First-principles data

When unstrained Cu2NiSn (Fm-3m) is measured, the volume is 13.26 Å³/atom (diffraction).
Task: estimate the PET-OMAD-S (machine-learned potential) result for Cu2NiSn (space group Amm2) (+0.75% [100] uniaxial strain).
Answer: V/N 13.3 A^3/atom

Q: What does DFT (PBEsol) give for Sc5In2N7 (space group Immm) (Immm order with 29% unlike pairs)?
A: The E_rel (reference: Immm ordering, 48% unlike pairs) is -12.22 meV/atom.

Task: estimate the MACE-MPA-0 (machine-learned potential) result for La2CoGeO6 (space group P4/mmm) (remark: without LO-TO splitting).
Answer: maximum zone-center phonon frequency (no LO-TO splitting) 655 1/cm

Task: estimate the DFT (PBE) result for Ni4MgGe (space group P-6m2) (under 15 GPa).
Answer: density of electronic states g(E) within roughly 0.2 eV on either side of the Fermi level 0.574 states/eV per atom

Experimentally, unstrained CrO3 (Ama2) has an optical gap of 2.0 eV (crystalline).
Q: What does GW (G0W0 from PBE) give for CrO3 (chromium trioxide) (space group Ama2) (+1.5% [001] uniaxial strain) (remark: doubtful: the step to a band edge, which was taken from another method's bands, may not hold here)?
A: The calculated band gap Eg is 4.00 eV.

Q: What does DFT (PBE) give for ordered Ba0.5Sr0.5HfO3 (space group P4/nbm)?
A: The relative energy vs. I-42m ordering is -0.957 meV/atom.

Q: What does DFT (PBEsol) give for TaNb3P4 (space group C2) (+0.75% uniaxial strain along [100])?
A: The total energy per atom referenced to zero strain is 1.041 meV/atom and the σ (uniaxial, tension positive) is 3.022 GPa.

Q: What does DFT (PBE) give for PbSrSn2O6 (space group Fm-3m) (remark: doubtful)?
A: The hole eff. mass (directional harmonic avg.) is 1.213 m_e.

When SrF2 (fluorite, Fm-3m) is measured, the highest zone-centre phonon is 383 cm⁻¹ (300 K).
Q: What does DFT (PBE) give for orthorhombic strontium fluoride (remark: without LO-TO splitting)?
A: The maximum zone-center phonon frequency (no LO-TO splitting) is 353 1/cm.

Task: estimate the DFT (PBEsol) result for AlInO3 (space group R3c).
Answer: hole eff. mass (directional harmonic avg.) 2.684 m_e

Task: estimate the PW91 result for an ultrathin sheet of CrNbSe4 (+1.2% in-plane biaxial strain).
Answer: density of electronic states g(E) within roughly 0.2 eV on either side of the Fermi level 0.282 states/eV per atom, near-EF spin polarization 20.71 %, highest spin moment of any atom 2.551 μB, total energy per atom referenced to zero strain 1.572 meV/atom and mean normal membrane stress (tension positive) 0.700 N/m

Task: estimate the r2SCAN meta-GGA result for Fe3NiB2 (space group Cmcm) ((001) biaxial strain, ε = -2%).
Answer: magnetic moment per atom 1.18 μ_B/atom

Q: What does SevenNet-0 (machine-learned potential) give for Na2PdH2 (space group I4/mmm)?
A: The V/N is 14.6 A^3/atom.

Task: estimate the DFT (PBE) result for a sheet of PdTiMoSe6 (+1.2% biaxial strain in its plane).
Answer: density of electronic states g(E) within roughly 0.2 eV on either side of the Fermi level 0.246 states/eV per atom, total energy per atom referenced to zero strain 2.419 meV/atom and mean normal membrane stress (tension positive) 0.925 N/m

Task: estimate the PBE+D3(BJ) result for WAs2 (space group I4/mmm).
Answer: lattice parameter along the a axis 3.119 Å, c-axis lattice parameter 10.74 Å, mass per unit volume 10.61 g/cc and mean NN distance 2.658 Å

Q: What does DFT (PBE) give for NdNi2GeC (space group Cmcm) (remark: 4f levels left out)?
A: The calculated k-mesh bandgap (can be wider than the actual bandgap, values under 0.1 eV given as 0) is 0.00 eV.

Q: What does r2SCAN+rVV10 give for InGa3Se4 (space group P3m1)?
A: The effective mass of electrons is 0.13 m_e.

Task: estimate the DFT-LDA result for SnVSe4 (space group Pc).
Answer: density of electronic states g(E) within roughly 0.4 eV on either side of the Fermi level 0.466 states/eV per atom, near-EF spin polarization 57.52 % and highest spin moment of any atom 1.255 μB

Task: estimate the DFT (PBEsol) result for ordered Hg0.25Zn0.75Se0.5Te0.5 (space group Pmm2) (+1% [100] uniaxial strain).
Answer: hole eff. mass (directional harmonic avg.) 0.091 m_e, total energy per atom referenced to zero strain 0.445 meV/atom and σ (uniaxial, tension positive) 0.591 GPa

Q: What does LAK give for YLaAl2O6 (space group R3) (in the YLuAl2O6 lattice)?
A: The effective mass of electrons is 1.09 m_e.

Q: What does rSCAN give for ordered Cd0.5Hg0.5S (space group P3m1)?
A: The calculated band gap Eg is 0.64 eV.

Task: estimate the PBE+U result for Sr2Ca2Mn9O17 (space group C2).
Answer: highest spin moment of any atom 4.440 μB

Q: What does MS2 give for ordered Sn0.5Ge0.5Se2 (space group I-4)?
A: The V/N is 30.3 A^3/atom.

Q: What does DFT (PBE) give for SrPbZr2O6 (space group Pmm2)?
A: The formation energy per atom is -2.96 eV atom⁻¹.